| Compound | Space group | System | Theory | Remark | Result | expt. |
|---|---|---|---|---|---|---|
| CuInTe2 | R3m | +0.8% biaxial strain in the (0001) plane | DFT-PBEsol | - | lattice constant a 4.381 Å; lattice constant c 21.40 Å; density 6.072 g/cm³; mean distance to the nearest neighbour 2.623 Å; shortest distance from Te to its first shell of neighbours 2.568 Å; longest distance from Te to its first shell of neighbours 2.860 Å | unstrained CuInTe2 (chalcopyrite, I-42d): density 6.1 g/cm³ |
| TiWO5 | Pmc21 | - | PBE+U | doubtful | hole mass (harmonic mean over directions) 6.512 m_e | - |
| Ba3HfTi2O9 | P4/mmm | - | rSCAN | doubtful | hole mass (harmonic mean over directions) 1.301 m_e | - |
| Cd2SSe | P-6m2 | +2.4% biaxial strain in the (0001) plane, other dimensions held | DFT-PBEsol | - | energy relative to the unstrained cell 11.56 meV/atom; mean in-plane stress, positive in tension 3.478 GPa | - |
| zinc-blende TiC | F-43m | - | DFT (LDA) | - | energy relative to the rocksalt structure 802.5 meV/atom | - |
| CsFe2F7 | I4/mcm | - | PBE+U | - | net moment 0.00 μB per atom | - |
| InGaAl2Sb4 | #115 | - | GW (G₀W₀@PBE) | - | theoretical band gap 0.83 eV | - |
| thortveitite-type indium germanate | #12 | at a pressure of 12 GPa | DFT-PBE | - | hole mass (harmonic mean over directions) 1.696 m_e | - |
| Sb2Se2Te | #166 | +3% biaxial (0001) strain at constant perpendicular cell length | PBE+D3 | without LO-TO splitting | top optical phonon 175 cm⁻¹ | - |
| rock-salt zinc sulfide | #225 | - | DFT-PBE | - | shear modulus (Hill average) 45.63 GPa; Young's modulus (Hill average) 116.7 GPa; elastic constant C11 137.5 GPa; elastic constant C12 63.42 GPa; elastic constant C44 52.47 GPa | ZnS (phase not stated): Young's modulus 74.5 GPa; ZnS (sphalerite, F-43m): shear modulus 32.3 GPa |
| Mg4MnCdTl | #2 | - | DFT-PBE | - | largest spin moment on one atom 3.770 μB | - |
| Mg4SnGeSi2O12 | P1 | - | rSCAN | doubtful | hole mass (harmonic mean over directions) 4.157 m_e | - |
| Hf4AlN3 | #194 | (0001) in-plane biaxial strain of +1% | DFT-PBEsol | - | lattice constant a 3.197 Å; lattice constant c 24.41 Å; density 12.04 g/cm³; mean distance to the nearest neighbour 2.320 Å; shortest distance from Hf to its first shell of neighbours 2.222 Å; longest distance from Hf to its first shell of neighbours 2.275 Å | - |
| Eu2ZnAl3 | #166 | - | DFT (LDA) | doubtful | density of states within about 0.2 eV of the Fermi level 1.072 states/eV per atom; spin polarisation near the Fermi level 47.38 % | - |
| ZrMoN2 | #187 | - | SCAN | - | density of states within about 0.2 eV of the Fermi level 0.200 states/eV per atom; mean Fermi velocity 2.277 10⁵ m/s | - |
| FeB-type zirconium monosilicide | - | - | DFT (r2SCAN) | - | density of states within about 0.4 eV of the Fermi level 0.279 states/eV per atom | - |
| L10 NiFe | P4/mmm | - | AM05 | - | density of states within about 0.2 eV of the Fermi level 0.632 states/eV per atom; mean Fermi velocity 4.596 10⁵ m/s; spin polarisation near the Fermi level -33.71 %; largest spin moment on one atom 2.532 μB | Fe0.5Ni0.5 (alloy, Fm-3m): ordered moment 2.6 μB (for Fe, neutron diffraction and magnetometry) |
| Sr2RuSnO6 | I4/m | - | vdW-DF-C09 | not the ground state | net moment 0.20 μB per atom | - |
| CuAl | #166 | - | SevenNet-0 (machine-learned potential) | - | volume 13.7 Å³ per atom | CuAl (C2/m): volume 14.03 Å³/atom (diffraction) |
| BN | P-6m2 | - | r2SCAN+rVV10 | - | lowest optical phonon at the zone centre (negative if imaginary) 47.28 cm⁻¹ | - |
| Hf3VS8 | P-3m1 | - | MS2 | - | net moment 0.08 μB per atom | - |
| CuTiO2 | #160 | - | DFT-PBEsol | without LO-TO splitting | top optical phonon 534 cm⁻¹ | - |
| Ge3Si | #115 | (100) in-plane biaxial strain of -1% | DFT-PBEsol | - | lattice constant c 5.553 Å; density 4.674 g/cm³; mean distance to the nearest neighbour 2.409 Å; shortest distance from Si to its first shell of neighbours 2.397 Å; longest distance from Si to its first shell of neighbours 2.409 Å; strain normal to the (100) plane 0.512 % | - |
| NiB (nickel monoboride) | #194 | in the unit cell of RhB | WC | - | net moment 0.00 μB per atom | - |
| Ge3SSe2 | #164 | - | DFT (LDA) | without LO-TO splitting | top optical phonon 231 cm⁻¹ | - |
| Pd2Ni2SiGe3 | #6 | - | SevenNet-0 (machine-learned potential) | - | volume 14.7 Å³ per atom | - |
| TaNbAsP | #44 | (001) in-plane biaxial strain of -0.75% | DFT (r2SCAN) | - | volume 16.5 Å³ per atom | - |
| HfZrTiSiO8 | P2 | - | DFT (LDA) | - | theoretical band gap 2.65 eV | - |
| InGaSe3 | - | atomically thin sheet, uniaxial strain of +2% in the sheet plane, transverse to the shortest primitive vector | DFT-PBE | - | mean distance to the nearest neighbour 2.526 Å; height between the outermost atoms 6.507 Å; shortest distance from Ga to its first shell of neighbours 2.362 Å; longest distance from Ga to its first shell of neighbours 2.573 Å; transverse strain in the plane -0.622 % | - |
| Ca3Pb | Pm-3m | +0.8% uniaxial strain along [001] | DFT-PBEsol | - | mean Fermi velocity 2.469 10⁵ m/s; energy relative to the unstrained cell 0.273 meV/atom; uniaxial stress, positive in tension 0.361 GPa | - |
| hexagonal La2O3 | P-3m1 | - | DFT-PBE | - | theoretical smallest direct gap 3.960 eV | La2O3 (C-form, Ia-3): optical gap 5.6 eV (film, onset of strong absorption, UV absorption edge) |
| Ge2Si | C2/m | at 2 GPa | DFT-PBE | - | lowest optical phonon at the zone centre (negative if imaginary) 83.20 cm⁻¹ | - |